DFT results

crystal, space group, case, theory, remark, result, experiment
Ta₃Sn, "Pm3̄n, No. 223", "Co at the Sn position, 6.25% Co", r²SCAN+SOC, -, D(E) averaged from about 0.4 eV below to about 0.4 eV above EF 0.928 states/eV per atom, -
Pd₃In, "Pmmn, No. 59", -, WC, -, D(E) averaged from about 0.4 eV below to about 0.4 eV above EF 0.507 states/eV per atom, -
Cs₂MoBr₆, "Fm3̄m, No. 225", "Se at the Br position, 1 in 24", HSE06, -, D(E) averaged from about 0.4 eV below to about 0.4 eV above EF 0.008 states/eV per atom; net spin magnetic moment per cell 7 μB; largest single-site spin moment (m_max) 1.646 μB, -
YMnGe, "Pnma, No. 62", -, r2SCAN, -, D(E) averaged from about 0.4 eV below to about 0.4 eV above EF 0.625 states/eV per atom; largest single-site spin moment (m_max) 3.642 μB, -
Cs₂LiCdF₆, "Fm3̄m, No. 225", -, PBEsol, doubtful, D(E) averaged from about 0.4 eV below to about 0.4 eV above EF 0.959 states/eV per atom, -
Sc₆RuP₂, "P31m, No. 157", -, optB86b-vdW, -, D(E) averaged from about 0.4 eV below to about 0.4 eV above EF 1.052 states/eV per atom, -
NbMoC2, P-62m, -, OFR2, -, D(E) averaged from about 0.4 eV below to about 0.4 eV above EF 0.579 states/eV per atom; energy relative to the composition-weighted average of MoC and NbC in their P6̄m2 forms 8.134 meV/atom, -
W2TiVO8, Pmm2, -, WC, -, D(E) averaged from about 0.4 eV below to about 0.4 eV above EF 0.505 states/eV per atom; degree of spin polarisation around EF 19.80 %; largest single-site spin moment (m_max) 2.103 μB, -
MnCoGe, "Cmcm, No. 63", -, PBEsol, -, D(E) averaged from about 0.4 eV below to about 0.4 eV above EF 0.778 states/eV per atom; degree of spin polarisation around EF -11.18 %; largest single-site spin moment (m_max) 2.477 μB, "MnCoGe (hexagonal Ni2In-type, P63/mmc): ordered moment = 2.4 μB (for Mn, NMR)"
YPt₆Ga, "P4/mmm, No. 123", "Cu at the Pt position (next to 2 Ga, 8 Pt and 2 Y), 1 in 24", r2SCAN, -, D(E) averaged from about 0.4 eV below to about 0.4 eV above EF 0.518 states/eV per atom, -
ScVSb, Pnma, -, PBEsol, -, D(E) averaged from about 0.4 eV below to about 0.4 eV above EF 0.692 states/eV per atom, -
BaSrPd2Ga2, P-3m1, "Sn substituting for Ga, 1 in 8", r²SCAN+SOC, -, D(E) averaged from about 0.4 eV below to about 0.4 eV above EF 0.698 states/eV per atom, -
Nb₂W₂S₇Se, "P1, No. 1", -, HSE06+D3(BJ), -, D(E) averaged from about 0.4 eV below to about 0.4 eV above EF 0.332 states/eV per atom, -
HfNb2Mo, P4/mmm, -, HSE12s, -, D(E) averaged from about 0.4 eV below to about 0.4 eV above EF 0.977 states/eV per atom, -
SrAg₂GaSn, "I4mm, No. 107", "Cu at the Ag position, 1 in 10", PBEsol, -, D(E) averaged from about 0.4 eV below to about 0.4 eV above EF 0.430 states/eV per atom, -
BaAgSi, "P2₁3, No. 198", -, MS2, -, D(E) averaged from about 0.4 eV below to about 0.4 eV above EF 0.513 states/eV per atom, -
C15 LuRh₂, -, -, r2SCAN, -, D(E) averaged from about 0.4 eV below to about 0.4 eV above EF 0.676 states/eV per atom, -
Ba₄SrB₃N₆, "Im3̄m, No. 229", "K at the Ba position, 1 in 8", OFR2, -, D(E) averaged from about 0.4 eV below to about 0.4 eV above EF 0.366 states/eV per atom, -
HfTaS₂Te₂, "P3m1, No. 156", -, PBEsol, -, D(E) averaged from about 0.4 eV below to about 0.4 eV above EF 0.467 states/eV per atom, -
Y2Sc2CdIn11, I4mm, middle pair, PBEsol, -, D(E) averaged from about 0.4 eV below to about 0.4 eV above EF 0.420 states/eV per atom, -
Zr₂Ir₂SiGe, "Pmn2₁, No. 31", -, r²SCAN+rVV10, -, D(E) averaged from about 0.4 eV below to about 0.4 eV above EF 0.508 states/eV per atom; energy relative to the composition-weighted average of ZrIrGe and ZrIrSi in their Pnma forms 0.302 meV/atom, -
PtCoO₂ delafossite, -, "In at the Co position, 1 in 7", PBEsol, -, D(E) averaged from about 0.4 eV below to about 0.4 eV above EF 0.260 states/eV per atom, -
HfTiS₂Se₂, "P2/m, No. 10", "neutral Se-on-S antisite defect, 24-atom cell", LDA, -, D(E) averaged from about 0.4 eV below to about 0.4 eV above EF 0.243 states/eV per atom, -
MnCo₂CuN, "P2/m, No. 10", "Cr at the Cu position, 1 in 6", r2SCAN, -, D(E) averaged from about 0.4 eV below to about 0.4 eV above EF 0.552 states/eV per atom; degree of spin polarisation around EF -36.60 %; net spin magnetic moment per cell 43.23 μB; largest single-site spin moment (m_max) 3.455 μB, -